formula & symmetry & case & measured & functional & remark & result \\
\hline
Hf2GaC & R-3m & - & - & r²SCAN+SOC & - & electronic density of states near the Fermi level (within about 0.4 eV) 0.282 states/eV per atom \\
Nb$_{12}$Al$_3$Sn & #47 & - & - & r²SCAN+SOC & - & electronic density of states near the Fermi level (within about 0.4 eV) 1.109 states/eV per atom \\
V4C3 & R-3m & - & - & PET-OMat-S (machine-learned potential) & - & volume per atom 9.8 A^3/atom \\
Ru3CoAl4 & P4/mmm & Ni substituting for Co, 1 in 4 & - & GGA-PBEsol & - & electronic density of states near the Fermi level (within about 0.4 eV) 0.677 states/eV per atom \\
V$_3$Zn$_2$N & #213 & point defect O$_{\mathrm{i}}$[0], 24-atom cell, from the pure elements & - & DFT-LDA & doubtful: it includes the strain energy of another functional's geometry & defect formation energy -1.27 eV \\
(11-20) Hf$_3$NbAl$_2$C$_2$ surface & #156 & 4.8 Å film & - & r²SCAN & - & E$_{vac}$ − E$_F$ 3.68 eV \\
Hf$_{24}$Ga$_6$SiC$_{17}$ & #157 & - & - & OFR2 & - & electronic density of states near the Fermi level (within about 0.4 eV) 0.209 states/eV per atom \\
Ta$_2$Sn$_3$Se$_{10}$ & #164 & - & - & rVV10 & - & electronic density of states near the Fermi level (within about 0.4 eV) 0.336 states/eV per atom \\
Ta$_3$ZnC$_2$ & #194 & point defect B$_{\mathrm{C}}$, 1 in 16 & - & GGA-PBEsol & - & electronic density of states near the Fermi level (within about 0.4 eV) 0.374 states/eV per atom \\
ScRh6Ga5 & Cmmm & (010) surface, 19.2 Å film & - & GGA-PBEsol & - & specific surface energy 1.62 J/m2 \\
ordered CdS$_{0.6}$Te$_{0.4}$ & #8 & - & - & WC & - & calculated ε(lowest unoccupied) − ε(highest occupied) 0.000 eV \\
B-V2O5 & C2/c & - & V2O5 (Pmmn): band gap = 2.1 eV & GW (G0W0 from r²SCAN) & - & calculated maximum bandgap in the neighbourhood of the Fermi energy 2.503 eV; calculated ε(lowest unoccupied) − ε(highest occupied) 2.503 eV \\
(100) NbNiGe surface & #62 & 6.2 Å film & - & HSE & - & electronic density of states near the Fermi level (within about 0.2 eV) 0.823 states/eV per atom \\
Zr$_3$MoRu$_2$Si$_3$ & #8 & point defect Nb$_{\mathrm{Zr}}$ (site 1 of 2), 1 in 9 & - & rMS-RPBEl & doubtful: it includes the strain energy of another functional's geometry & substitutional energy 0.67 eV \\
ordered In$_{0.4}$Ga$_{0.6}$N & #44 & point defect v$_{\mathrm{Ga}}$[0] (site 2 of 2), 30-atom cell & In0.4Ga0.6N (alloy, P63mc): band gap = 2.05 eV (film, optical transmission) & HSE & - & calculated maximum bandgap in the neighbourhood of the Fermi energy 1.153 eV; calculated ε(lowest unoccupied) − ε(highest occupied) 1.153 eV; total spin moment per cell 3 μ_B; maximum site-projected spin moment 0.687 μ_B \\
Pt3S2Se2Te2 & C2/m & - & - & HSE & doubtful: it includes the strain energy of another functional's geometry & enthalpy of formation -0.43 eV per atom \\